Computed values

orthorhombic GaAlNAs (space group P2221, no. 17)
functional: r²SCAN
length of lattice vector a: 5.030 Å
b: 5.041 Å
unit-cell edge length c: 5.064 Å
density: 4.801 g/cc
mean nearest-neighbor separation: 2.097 Å
minimum interatomic distance: 1.967 Å

monoclinic Pb4Sn3S7 (space group Cm, no. 8)
functional: GGA-PBEsol
length of lattice vector a: 7.141 Å
b: 4.126 Å
unit-cell edge length c: 23.70 Å

monoclinic Ac2CoSnO6 (space group C2/m, no. 12), Al dopant on a Co site (Al_Co), 1/4 substitution
functional: r²SCAN
remark: not the ground state
length of lattice vector a: 9.976 Å
b: 5.698 Å
unit-cell edge length c: 5.811 Å
average nearest-neighbor distance at the 6-coordinate dopant site: 1.960 Å
volumetric strain based on volume per atom: -1.040 %

orthorhombic TaNbSi (space group Fmmm, no. 69), Zr dopant on a Ta site (Zr_Ta), 1/12 substitution
functional: r²SCAN
length of lattice vector a: 5.087 Å
b: 8.770 Å
unit-cell edge length c: 8.754 Å
average nearest-neighbor distance at the 15-coordinate dopant site: 3.054 Å
volumetric strain based on volume per atom: 0.742 %

monoclinic In2B5N7 (space group Cm, no. 8), Ga dopant on a B site (Ga_B) (site 4 of 5), 1/15 substitution
functional: r²SCAN
length of lattice vector a: 14.21 Å
b: 2.732 Å
unit-cell edge length c: 6.733 Å
average nearest-neighbor distance at the 4-coordinate dopant site: 1.891 Å
volumetric strain based on volume per atom: 3.513 %

L12 PtNi3 (space group Pm-3m), Ge substituting for Ni, 1 in 24
functional: r²SCAN
length of lattice vector a: 3.632 Å
average nearest-neighbor distance at the 12-coordinate dopant site: 2.592 Å
volumetric strain based on volume per atom: 0.811 %

orthorhombic Mn3FePt2Ni6 (space group Pmm2, no. 25), Zn dopant on a Mn site (Zn_Mn) (next to 1 Fe, 8 Ni and 3 Pt), 1/6 substitution
functional: GGA-PBEsol
length of lattice vector a: 3.562 Å
b: 5.130 Å
unit-cell edge length c: 7.757 Å
average nearest-neighbor distance at the 12-coordinate dopant site: 2.573 Å
volumetric strain based on volume per atom: -0.086 %

L12 NbIr3, Mg dopant on an Ir site (Mg_Ir), 1/24 substitution
functional: r²SCAN
length of lattice vector a: 3.906 Å
average nearest-neighbor distance at the 12-coordinate dopant site: 2.792 Å
volumetric strain based on volume per atom: 0.492 %

orthorhombic Li5NBr2 (space group Immm, no. 71)
functional: r²SCAN
length of lattice vector a: 3.891 Å
b: 6.019 Å
unit-cell edge length c: 11.73 Å
measured: a = 6.024, b = 11.796, c = 3.907 Å (powder X-ray diffraction, on the paper's own axes)

tetragonal CaCuO2 (space group P4/mmm, no. 123), Te dopant on a Ca site (Te_Ca), 1/8 substitution
functional: r²SCAN
length of lattice vector a: 3.888 Å
unit-cell edge length c: 3.169 Å
average nearest-neighbor distance at the 8-coordinate dopant site: 2.430 Å
volumetric strain based on volume per atom: 2.291 %

monoclinic ZrNbB2 (space group C2, no. 5), N dopant on a B site (N_B) (9-fold site), 1/14 substitution
functional: r²SCAN
length of lattice vector a: 3.373 Å
b: 9.098 Å
unit-cell edge length c: 3.225 Å
average nearest-neighbor distance at the 2-coordinate dopant site: 2.281 Å
volumetric strain based on volume per atom: -0.673 %

zinc-blende GaN (space group F-43m), Cr substituting for Ga, 12.5% Cr
functional: r²SCAN
length of lattice vector a: 4.507 Å
average nearest-neighbor distance at the 4-coordinate dopant site: 1.953 Å
volumetric strain based on volume per atom: 0.600 %

hexagonal Zr5Ge3 (space group P63/mcm, no. 193), Sn dopant on a Zr site (Sn_Zr) (8-fold site), 1/20 substitution
functional: r²SCAN
length of lattice vector a: 8.098 Å
unit-cell edge length c: 5.627 Å
average nearest-neighbor distance at the 8-coordinate dopant site: 2.922 Å
volumetric strain based on volume per atom: 0.574 %

Au7Al5 (space group C2/m), Hg substituting for Al (12-fold site), 1 in 15
functional: r²SCAN
length of lattice vector a: 13.26 Å
b: 3.380 Å
unit-cell edge length c: 10.80 Å
average nearest-neighbor distance at the 12-coordinate dopant site: 2.999 Å
volumetric strain based on volume per atom: 2.022 %

tetragonal Ta8Ir8Al15Pb (space group I4mm, no. 107)
functional: r²SCAN
length of lattice vector a: 8.294 Å
unit-cell edge length c: 14.22 Å

tetragonal Zn3GaO4 (space group I-42m, no. 121), Co dopant on a Ga site (Co_Ga), 1/4 substitution
functional: r²SCAN
length of lattice vector a: 4.587 Å
unit-cell edge length c: 9.151 Å
average nearest-neighbor distance at the 4-coordinate dopant site: 1.985 Å
volumetric strain based on volume per atom: -0.741 %

WSnS4, 2D slab
functional: r²SCAN
length of lattice vector a: 3.376 Å
b: 6.272 Å
thickness between the outermost atoms: 3.109 Å

orthorhombic Cd5S3Te2 (space group Imm2, no. 44)
functional: HSE06
length of lattice vector a: 4.347 Å
b: 21.88 Å
unit-cell edge length c: 6.104 Å
density: 5.226 g/cc
mean nearest-neighbor separation: 2.604 Å
minimum interatomic distance: 2.539 Å

rhombohedral K5F4Cl (space group R-3m, no. 166)
functional: r²SCAN
length of lattice vector a: 3.892 Å
unit-cell edge length c: 47.73 Å

orthorhombic TiV2Si6 (space group C222, no. 21), Cr dopant on a vanadium site (Cr_V), 1/8 substitution
functional: r²SCAN
length of lattice vector a: 4.595 Å
b: 7.923 Å
unit-cell edge length c: 6.374 Å
average nearest-neighbor distance at the 10-coordinate dopant site: 2.576 Å
volumetric strain based on volume per atom: -0.566 %

monoclinic Na3FeF6 (trisodium hexafluoroferrate) (space group P21/c, no. 14), Mn dopant on a Fe site (Mn_Fe), 1/4 substitution
functional: r²SCAN
length of lattice vector a: 5.444 Å
b: 5.743 Å
unit-cell edge length c: 9.513 Å
average nearest-neighbor distance at the 6-coordinate dopant site: 1.937 Å
volumetric strain based on volume per atom: 0.041 %

rhombohedral InGaZnO4 (indium gallium zinc oxide) (space group R3m, no. 160), Ta dopant on a Zn site (Ta_Zn), 1/4 substitution
functional: r²SCAN
length of lattice vector a: 3.353 Å
unit-cell edge length c: 26.77 Å
average nearest-neighbor distance at the 4-coordinate dopant site: 1.897 Å
volumetric strain based on volume per atom: 6.630 %

TiPt2S2Se4 (space group P-3m1), I substituting for Se (site 1 of 2), 1 in 16
functional: r2SCAN+D3(BJ)
length of lattice vector a: 3.634 Å
unit-cell edge length c: 16.67 Å
average nearest-neighbor distance at the 3-coordinate dopant site: 2.715 Å
volumetric strain based on volume per atom: 1.483 %

UNi2Si2 (space group Fmmm)
functional: GGA-PBEsol
length of lattice vector a: 5.512 Å
b: 5.513 Å
unit-cell edge length c: 9.433 Å